According to rigid-ion Morse (force field), rock-salt ZnO (space group Fm-3m) (at 12 GPa) has a volume per atom of 8.6 Å³ per atom. When ZnO (P63mc) at ambient pressure is measured, the volume is 11.90 Å³/atom (293 K, diffraction).
At the RPBE level, Nb shows a volume per atom of 18.5 Å³ per atom. When it is measured, the volume is 17.98 Å³/atom (diffraction).
At the optB88-vdW level, rock-salt SrS (space group Fm-3m) (-1.2% uniaxial strain parallel to [111]) shows a volume per atom of 27.6 Å³ per atom. Experiment gives unstrained SrS (Fm-3m) a volume of 27.26 Å³/atom (diffraction).
According to DFT-PBE, Rb2PdC2 (space group P-3m1) has a volume per atom of 27.3 Å³ per atom. In experiments on Rb2PdC2 (P-3m1), the volume is 26.30 Å³/atom (diffraction).
At the optB88-vdW level, AgAl<sub>3</sub> intermetallic (space group P-6m2) shows a volume per atom of 17.2 Å³ per atom.
According to DFT-PBEsol, AlB2-type NbB<sub>2</sub> (space group P6/mmm) (under an applied pressure of 2 GPa) has a volume per atom of 9.0 Å³ per atom.
At the DFT-PBEsol level, TaTi<sub>2</sub>C<sub>2</sub>N (space group P-3m1) shows a volume per atom of 10.1 Å³ per atom.
At the PET-OMAD-S (machine-learned potential) level, alpha-quartz SiO<sub>2</sub> shows a volume per atom of 12.9 Å³ per atom. When it is measured, the volume is 12.55 Å³/atom (diffraction).
At the DFT (r2SCAN) level, rhombohedral Al<sub>4</sub>C<sub>3</sub> (space group R-3m) (under an applied pressure of 16 GPa) shows a volume per atom of 10.6 Å³ per atom. In the lab, Al4C3 (R-3m) at ambient pressure shows a volume of 11.42 Å³/atom (diffraction).
At the PET-OMAD-S (machine-learned potential) level, defect chalcopyrite CdGa<sub>2</sub>S<sub>4</sub> shows a volume per atom of 22.2 Å³ per atom. As measured, it has a volume of 22.37 Å³/atom (diffraction).
According to optB88-vdW, LaCu<sub>2</sub> intermetallic (space group P6/mmm) (under an applied pressure of 5 GPa) has a volume per atom of 19.5 Å³ per atom. In experiments on LaCu2 (P6/mmm) at ambient pressure, the volume is 20.81 Å³/atom (diffraction).
At the DFT-PBEsol level, α-Ti (-2.4% biaxial strain parallel to (0001)) shows a volume per atom of 16.3 Å³ per atom. Measurements on unstrained Ti (P63/mmc) find a volume of 17.66 Å³/atom (diffraction).
At the PET-OMAD-S (machine-learned potential) level, TaC2 (space group P6/mmm) shows a volume per atom of 8.8 Å³ per atom.
At the GFN1-xTB (tight binding) level, gamma-CuBr (space group F-43m) (at 0.5 GPa) shows a volume per atom of 24.3 Å³ per atom. As measured, CuBr (F-43m) at ambient pressure has a volume of 23.03 Å³/atom (diffraction).
According to DFT-PBEsol, Ni3Si (space group Pm-3m) (-1.6% uniaxial strain along [110]) has a volume per atom of 10.3 Å³ per atom.
At the optB88-vdW level, antifluorite K<sub>2</sub>Te shows a volume per atom of 44.7 Å³ per atom. In the lab, K2Te (Fm-3m) shows a volume of 46.50 Å³/atom (diffraction).
At the DFT (r2SCAN) level, D03 Cu<sub>3</sub>Al shows a volume per atom of 12.1 Å³ per atom.
According to DFT-PBEsol, Rb (space group I4/mmm) has a volume per atom of 86.6 Å³ per atom. As measured, Rb (Im-3m) has a volume of 88.70 Å³/atom (90 K, diffraction).
At the DFT-PBEsol level, NaCl-type BaSe shows a volume per atom of 35.3 Å³ per atom. In experiments on BaSe (Fm-3m), the volume is 35.94 Å³/atom (diffraction).
At the DFT (LDA) level, the yttrium gallium nitride YGaN<sub>2</sub> (space group I-42d) shows a volume per atom of 12.8 Å³ per atom.
According to DFT-PBEsol, cubic SrF2 (space group Fm-3m) has a volume per atom of 16.0 Å³ per atom. Experiment gives it a volume of 16.26 Å³/atom (diffraction).
At the DFT-PBE level, Zr<sub>3</sub>TiNi<sub>4</sub>Sn<sub>4</sub> intermetallic (space group P-43m) shows a volume per atom of 18.9 Å³ per atom.
According to DFT (r2SCAN), AlWCAs (space group P3m1) has a volume per atom of 16.0 Å³ per atom.
At the PET-OMAD-S (machine-learned potential) level, InAl<sub>2</sub>P<sub>2</sub>N (space group P3m1) shows a volume per atom of 18.6 Å³ per atom.
At the GFN1-xTB (tight binding) level, GeSi<sub>3</sub> (space group P3m1) (-1% biaxial strain parallel to (0001)) shows a volume per atom of 22.2 Å³ per atom.
At the DFT (r2SCAN) level, Pt (space group Fm-3m) shows a volume per atom of 15.3 Å³ per atom. As measured, it has a volume of 15.09 Å³/atom (diffraction).
According to AM05+U, zinc-blende BeSe (space group F-43m) has a volume per atom of 17.0 Å³ per atom.
According to PET-MAD-S 1.6+D3(BJ) (machine-learned potential), MgCdSe2 (space group P3m1) has a volume per atom of 27.1 Å³ per atom.
At the PBE+D3(BJ) level, 2H-SnS<sub>2</sub> (under an applied pressure of 3 GPa) shows a volume per atom of 20.8 Å³ per atom.
At the SevenNet-l3i5 (machine-learned potential) level, Cu2O (space group Pn-3m) (at 16 GPa) shows a volume per atom of 11.4 Å³ per atom. In experiments on Cu2O (Pn-3m) at ambient pressure, the volume is 12.97 Å³/atom (diffraction).
At the PET-OMAD-S (machine-learned potential) level, B2 AgCd shows a volume per atom of 18.1 Å³ per atom. As measured, it has a volume of 18.46 Å³/atom (diffraction).
At the PET-OMAD-S (machine-learned potential) level, BaH2 (space group Fm-3m) shows a volume per atom of 20.2 Å³ per atom. As measured, BaH2 (Pnma) has a volume of 18.54 Å³/atom (diffraction).